Task: estimate the DFT (PBEsol) result for lead(II) oxide (space group P4₂/mnm, No. 136) (remark: without LO-TO splitting).
Answer: highest Γ-point phonon frequency 258 cm-1

Task: estimate the DFT (PBEsol) result for Ti3V3C2N4 (space group P3m1) (remark: without LO-TO splitting).
Answer: highest Γ-point phonon frequency 704 cm-1

Q: What does vdW-DF3-opt1 give for MgHf3N4 (space group Pm-3m) (remark: without LO-TO splitting)?
A: The highest Γ-point phonon frequency is 549 cm-1.

Task: estimate the PET-OMat-S (machine-learned potential) result for potassium tellurate (space group I4/mmm, No. 139) (remark: without LO-TO splitting).
Answer: highest Γ-point phonon frequency 682 cm-1

Task: estimate the DFT (PBEsol) result for TiO2-II (space group Pbcn) (-0.5% biaxial strain in the (001) plane) (remark: without LO-TO splitting).
Answer: highest Γ-point phonon frequency 812 cm-1
Measurements on unstrained TiO2 (rutile, P42/mnm) find a highest zone-centre phonon of 826 cm⁻¹ (Raman).

Task: estimate the DFT (PBEsol) result for CsCu2Cl2I (space group P21/m) (remark: without LO-TO splitting).
Answer: highest Γ-point phonon frequency 241 cm-1

Q: What does PET-MAD-S 1.6+D3(BJ) (machine-learned potential) give for In₃P₂Sb (space group P4̄m2, No. 115) (remark: without LO-TO splitting)?
A: The highest Γ-point phonon frequency is 321 cm-1.
In experiments on In3P2Sb (alloy, F-43m), the highest zone-centre phonon is 295 cm⁻¹ (film, room-temperature Raman scattering).

Q: What does r2SCAN+D3(BJ) give for MgCd₂S₃ (space group P3̄m1, No. 164) (+4.5% (0001) biaxial strain) (remark: without LO-TO splitting)?
A: The highest Γ-point phonon frequency is 301 cm-1.

Task: estimate the rVV10 result for Hf₄S₃Se₃Te₂ (space group P3m1, No. 156) (remark: without LO-TO splitting).
Answer: highest Γ-point phonon frequency 285 cm-1

Task: estimate the PET-OMat-S (machine-learned potential) result for Pb₂CdSnSe₄ (space group R3̄m, No. 166) (remark: without LO-TO splitting).
Answer: highest Γ-point phonon frequency 150 cm-1

Task: estimate the SG4 result for scheelite-type yttrium orthovanadate (remark: without LO-TO splitting).
Answer: highest Γ-point phonon frequency 828 cm-1
In the lab, YVO4 (I41/a) shows a highest zone-centre phonon of 829 cm⁻¹ (Raman).

Q: What does DFT (PBEsol) give for PdIn₂SnBi (space group P3m1, No. 156) (same cell size and shape as CuIn₂SnBi) (remark: without LO-TO splitting)?
A: The highest Γ-point phonon frequency is 172 cm-1.

Task: estimate the HISS result for VMnFeSn (space group F4̄3m, No. 216) (remark: without LO-TO splitting).
Answer: highest Γ-point phonon frequency 326 cm-1

Q: What does hybrid DFT (HSE06) give for RhPt₅ (space group C2/m, No. 12) (ε_[100] = +1.2%, uniaxial) (remark: without LO-TO splitting)?
A: The highest Γ-point phonon frequency is 207 cm-1.

Q: What does MACE-MPA-0 (machine-learned potential) give for MgScZr2 (space group P4mm) (remark: without LO-TO splitting)?
A: The highest Γ-point phonon frequency is 211 cm-1.

Q: What does PET-OMat-S (machine-learned potential) give for In₂AlGaP₂Sb₂ (space group Pm, No. 6) (remark: without LO-TO splitting)?
A: The highest Γ-point phonon frequency is 344 cm-1.

Q: What does PET-OMat-S+D3(BJ) (machine-learned potential) give for HP1-SiS2 (space group P21/c) (remark: without LO-TO splitting)?
A: The highest Γ-point phonon frequency is 595 cm-1.
As measured, SiS2 (bulk chain structure of edge-sharing tetrahedra, Ibam) has a highest zone-centre phonon of 630 cm⁻¹ (Raman).

Q: What does MACE-MPA-0 (machine-learned potential) give for Sr₂Pb₄Te₅S (space group C2/m, No. 12) (remark: without LO-TO splitting)?
A: The highest Γ-point phonon frequency is 177 cm-1.

Task: estimate the DFT (r2SCAN) result for zinc-blende InSb (space group F-43m) (+1% biaxial strain in the (001) plane) (remark: without LO-TO splitting).
Answer: highest Γ-point phonon frequency 172 cm-1
In the lab, unstrained InSb (zincblende, F-43m) shows a highest zone-centre phonon of 179.6 cm⁻¹ (300 K, polarized micro-Raman).

Task: estimate the hybrid DFT (HSE06) result for Mg₂BN₂Cl (space group C2/c, No. 15) (same cell size and shape as Mg₂BN₂Br) (remark: without LO-TO splitting).
Answer: highest Γ-point phonon frequency 1735 cm-1

Task: estimate the PET-OMat-S (machine-learned potential) result for Zr3Ti3Ga2P (space group P-62m) (remark: without LO-TO splitting).
Answer: highest Γ-point phonon frequency 390 cm-1

Q: What does DFT (r2SCAN) give for Ga4PSb3 (space group Cm) (-2.4% biaxial strain in the (001) plane, other dimensions held) (remark: without LO-TO splitting)?
A: The highest Γ-point phonon frequency is 343 cm-1.

Q: What does hybrid DFT (HSE06) give for TiGeTe (space group P4/nmm, No. 129) (remark: without LO-TO splitting)?
A: The highest Γ-point phonon frequency is 296 cm-1.

Task: estimate the hybrid DFT (HSE06) result for TaFeCoPb (space group F-43m) (remark: without LO-TO splitting).
Answer: highest Γ-point phonon frequency 185 cm-1